First-principles data

| Crystal | Space group | System | Functional | Remark | Result | measured |
|---|---|---|---|---|---|---|
| Sb2SiTe5 | P2/m | - | r²SCAN+rVV10 | - | theoretical least direct gap 0.18 eV | - |
| Mn2SiO4 | Fddd | - | DFT-HSE06 | - | theoretical least direct gap 3.71 eV | - |
| BaHgGe<sub>2</sub>O<sub>6</sub> | P-1 | - | DFT-r2SCAN | - | theoretical least direct gap 2.19 eV | - |
| GdIBr | R3m | - | DFT-HSE06 | - | theoretical least direct gap 1.49 eV | - |
| strontium orthogermanate | I4/mmm | - | DFT-r2SCAN | - | theoretical least direct gap 3.97 eV | - |
| Y<sub>2</sub>SiI<sub>2</sub> | P-3m1 | - | DFT-HSE06 | - | theoretical least direct gap 0.95 eV | - |
| La<sub>2</sub>ZnRhSe<sub>6</sub> | P2<sub>1</sub>/c | - | r²SCAN+rVV10 | - | theoretical least direct gap 0.94 eV | - |
| β-dicalcium silicate | - | - | DFT-HSE06 | - | theoretical least direct gap 6.65 eV | - |
| vanadium triiodide | P6<sub>3</sub>/mcm | - | r²SCAN+U+rVV10 | - | theoretical least direct gap 0.57 eV | - |
| Y<sub>6</sub>RhO<sub>12</sub> | R-3 | - | DFT-HSE06 | - | theoretical least direct gap 1.44 eV | - |
| germanium selenide | Pmn2<sub>1</sub> | - | DFT-HSE06 | - | theoretical least direct gap 0.89 eV; theoretical band gap with spin-orbit coupling 0.78 eV | GeSe (Pnma): smallest direct gap = 1.15 eV (single crystal, room-temperature absorption), band gap = 1.2 eV (optical) |
| InWN3 | Cmme | - | r²SCANh | - | theoretical least direct gap 1.96 eV; density 5.83 g/cm³; energy above competing phases 150 meV/atom | - |
| CuCF<sub>6</sub> | P2<sub>1</sub> | - | r²SCAN+rVV10 | - | theoretical least direct gap 2.20 eV | - |
| TiTcO4 | I41md | - | r²SCAN+U | - | theoretical least direct gap 0.57 eV | - |
| Sr<sub>3</sub>Co<sub>2</sub>O<sub>5</sub>Br<sub>2</sub> | C2 | - | HSE06+D3 | - | theoretical least direct gap 3.07 eV; density 4.68 g/cm³; energy above competing phases 44 meV/atom | - |
| HgAs<sub>2</sub>S<sub>4</sub> | C2 | - | DFT-HSE06 | - | theoretical least direct gap 2.68 eV; theoretical band gap with spin-orbit coupling 2.58 eV | - |
| Gd<sub>3</sub>In<sub>5</sub>O<sub>12</sub> | P-3m1 | - | DFT-HSE06 | - | theoretical least direct gap 2.53 eV | - |
| MgV2S3 | R-3c | - | DFT-HSE06 | - | theoretical least direct gap 3.22 eV | - |
| ordered Sr<sub>0.5</sub>Ca<sub>0.5</sub>O | R-3m | without spin polarization | DFT-r2SCAN | - | theoretical least direct gap 4.13 eV | - |
| Ba4IrO6(O2) | C2/m | - | DFT-HSE06 | - | theoretical least direct gap 2.01 eV | - |
| Pr<sub>2</sub>B<sub>4</sub>O<sub>8</sub>ICl | P1 | - | DFT-HSE06 | 4f levels left out | theoretical least direct gap 5.12 eV | - |
| RbLiGa<sub>2</sub>Te<sub>4</sub> | P3<sub>1</sub> | - | DFT-HSE06 | - | theoretical least direct gap 2.21 eV; theoretical band gap with spin-orbit coupling 1.93 eV; density 4.56 g/cm³; energy above competing phases 45 meV/atom | - |
| Cs<sub>3</sub>Na<sub>2</sub>Tl<sub>4</sub>Sn<sub>2</sub> | Immm | - | DFT-r2SCAN | - | theoretical least direct gap 0.69 eV | - |
| (NH<sub>4</sub>)<sub>3</sub>NaLiAl<sub>7</sub>TiF<sub>30</sub> | P1 | - | DFT-HSE06 | - | theoretical least direct gap 5.39 eV; density 2.54 g/cm³ | - |
| Y<sub>3</sub>Si<sub>5</sub>ON<sub>9</sub> | Pbcm | - | r²SCANh | - | theoretical least direct gap 4.20 eV; theoretical band gap with spin-orbit coupling 3.70 eV; density 4.28 g/cm³; energy above competing phases -27 meV/atom | band gap = 4.0 eV (powder) |
| Ba<sub>2</sub>BiCoO<sub>5</sub> | P2<sub>1</sub>/c | - | r²SCAN+U | - | theoretical least direct gap 1.70 eV | - |
| Bi2PdHfO6 | Pmna | - | r²SCAN+rVV10 | - | theoretical least direct gap 0.99 eV | - |
| sodium gallium hydride | Cmcm | - | DFT-HSE06 | - | theoretical least direct gap 6.21 eV | - |
| ScHfNSe<sub>2</sub> | R-3m | without spin polarization | r²SCAN+rVV10 | - | theoretical least direct gap 2.22 eV | - |
| LaCu3FeTc3O12 | R-3 | - | r²SCAN+U | - | theoretical least direct gap 0.88 eV | - |
| strontium zirconate | Pnma | - | DFT-HSE06 | - | theoretical least direct gap 5.34 eV | - |
| Fe2TcO5 | P-3c1 | - | DFT-HSE06 | - | theoretical least direct gap 2.37 eV; density 5.86 g/cm³; energy above competing phases 33 meV/atom | - |